formula, space group, case, method, remark, result, experimental value
tetragonal Co2TiZrP2, "P-4m2, #115", -, LDA, -, theoretical E_g 1.17 eV, -
zinc-blende AlP, "F-43m, #216", "-4.5% uniaxial strain along [110], other dimensions held", LDA, -, theoretical E_g 1.05 eV, unstrained AlP (F-43m): band gap 2.43 eV
hexagonal Co3Ti3Ge2Si, "P-6, #174", at 12 GPa, PBE, -, N(E) within ~0.2 eV of E_F 0.707 states/eV per atom, -
CuCl, -, sheet, LDA, -, electron effective mass m* 0.48 m0, -
monoclinic Ga2InSb3, "Cm, #8", Cm order with 50% unlike pairs, LAK, doubtful: it includes the strain energy of another functional's geometry, ΔE relative to the Cm ordered structure (44% unlike pairs) -5.435 meV per atom, -
monoclinic Mo2NiLiO8, "C2/c, #15", -, PBE+U, -, a-axis length 9.308 Å; b 11.69 Å; unit cell dimension c 4.937 Å; β angle of the conventional unit cell 90.60 deg, -
ZrNi, Pnma, -, PBEsol, -, ρ 7.701 g/cm³; average nearest-neighbor distance ⟨d_NN⟩ 2.592 Å; a-axis length 6.259 Å; b 4.100 Å; unit cell dimension c 5.039 Å; mean distance between the zirconium site and the 7 closest atoms 2.686 Å, -
trigonal V2GeSn, "P3m1, #156", -, PBE, -, ΔH_f 0.56 eV/atom, -
hexagonal GaN, -, -1% biaxial strain in the (0001) plane, PET-MAD-S 1.6 (machine-learned potential), -, frequency of the lowest Γ-point optical mode (negative values denote imaginary frequencies) 140.4 cm^-1, -
WTiO4, Cmmm, -1% biaxial strain in the (010) plane, r2SCAN, -, N(E) within ~0.2 eV of E_F 0.587 states/eV per atom, -
Ba2SrSO6, Fm-3m, -, PBEsol, -, electron effective mass m* 0.49 m0, -
tetragonal VInSr2O6, "P4/mmm, #123", -, r2SCAN, -, ρ 5.638 g/cm³; average nearest-neighbor distance ⟨d_NN⟩ 2.100 Å; a-axis length 4.014 Å; unit cell dimension c 7.989 Å; mean distance between the strontium site and the 12 closest atoms 2.837 Å, -
monoclinic Cu3BrI2, "Cc, #9", -, HSEsol, doubtful: it includes the strain energy of another functional's geometry, E − E(Imm2 ordering) -0.216 meV per atom, -
cubic FeEu3O, "Pm-3m, #221", "-3% biaxial strain in the (110) plane, other dimensions held", PBE, -, average nearest-neighbor distance ⟨d_NN⟩ 2.609 Å; shortest bond length from Eu to its first coordination sphere 2.396 Å; distance from Eu to its farthest first-shell neighbor 2.433 Å, -
Ca2AgGe, Amm2, -, PBEsol, -, N(E) within ~0.2 eV of E_F 0.602 states/eV per atom; ⟨v_F⟩ 3.783 10⁵ m/s, -
monoclinic GaIn2P2As, "Cm, #8", -, AM05, -, theoretical E_g 0.15 eV, -
trigonal AlGa4In3S8, "P3m1, #156", -, PBE+D3(BJ), -, ΔH_f -0.67 eV/atom, -
orthorhombic AlGa3P4, "Amm2, #38", "+2% biaxial strain in the (001) plane, other dimensions held", PBE0@PBE, -, theoretical E_g (direct) 2.845 eV, -
trigonal Al2PCl, "P3m1, #156", on the lattice of Ga2PCl, rev-vdW-DF2, -, theoretical E_g 0.00 eV, -
GeBi2Te4, -, ultrathin sheet, PBE0@PBE, doubtful, ionization potential (IP) 5.20 eV, -
orthorhombic Ge5Sn3, "Pmm2, #25", -, LDA, -, cell volume per atom 25.8 Å³ per atom, -
MgFeO2, R-3m, +2% uniaxial strain along [1-100], PET-OMat-S (machine-learned potential), -, cell volume per atom 10.2 Å³ per atom, -
WP2, C2/m, "+1.6% uniaxial strain along [010], other dimensions held", rev-vdW-DF2, -, N(E) within ~0.2 eV of E_F 0.326 states/eV per atom; total energy per atom referenced to zero strain 3.580 meV per atom; applied uniaxial stress (σ > 0 for tension) 4.609 GPa, -
HfVCN, R3m, -, MACE-MPA-0 (machine-learned potential), -, cell volume per atom 10.5 Å³ per atom, -
monoclinic PbGe3Se4, "Cm, #8", -2% biaxial strain in the (010) plane, PBEsol, -, a-axis length 11.28 Å; b 8.153 Å; unit cell dimension c 3.994 Å; ρ 6.704 g/cm³; average nearest-neighbor distance ⟨d_NN⟩ 2.683 Å; shortest bond length from Se to its first coordination sphere 2.634 Å, -
orthorhombic FeMnB2, "Pmc21, #26", -, MACE-MPA-0 (machine-learned potential), -, frequency of the lowest Γ-point optical mode (negative values denote imaginary frequencies) 155.8 cm^-1, -
tetragonal Ag3Pd, "I4/mmm, #139", -, PBEsol, -, N(E) within ~0.2 eV of E_F 0.297 states/eV per atom; ⟨v_F⟩ 9.833 10⁵ m/s, -
TiCl2, -, "ultrathin sheet, on the lattice of TiS2", PBE, -, work function 4.02 eV, -
trigonal Te, P3121, -, PBE, -, arithmetic mean of the Voigt and Reuss shear moduli 15.04 GPa; VRH-averaged elastic modulus E 36.44 GPa; elastic stiffness coefficient c11 29.27 GPa; elastic stiffness coefficient c12 6.78 GPa; elastic stiffness coefficient c13 20.17 GPa, "shear modulus 16 GPa (trigonal), Young's modulus 41 GPa, C11 33 GPa, C12 9 GPa (single crystal, 293 K, ultrasonic), C13 24.9 GPa (trigonal, single crystal, 298 K)"
orthorhombic SnTiCa2O6, "Pmm2, #25", -, r2SCAN, -, theoretical E_g 3.23 eV, -
cubic Si, "Ia-3, #206", -1% biaxial strain in the (001) plane, PBE, -, total energy per atom referenced to zero strain 2.113 meV per atom; mean biaxial stress (tension positive) -1.755 GPa, -
cubic Co, "Fm-3m, #225", -, revPBE, -, elastic stiffness coefficient c12 170.9 GPa; elastic stiffness coefficient c44 135.3 GPa; maximum atom-resolved spin moment 1.696 Bohr magnetons, "C12 160 GPa (298 K), C44 92 GPa (298 K); Co (cubic close-packed (fcc), nanocrystalline, Fm-3m): ordered moment 1.8 μB (film, 21.6 nm, for Co, 300 K, SQUID magnetometry)"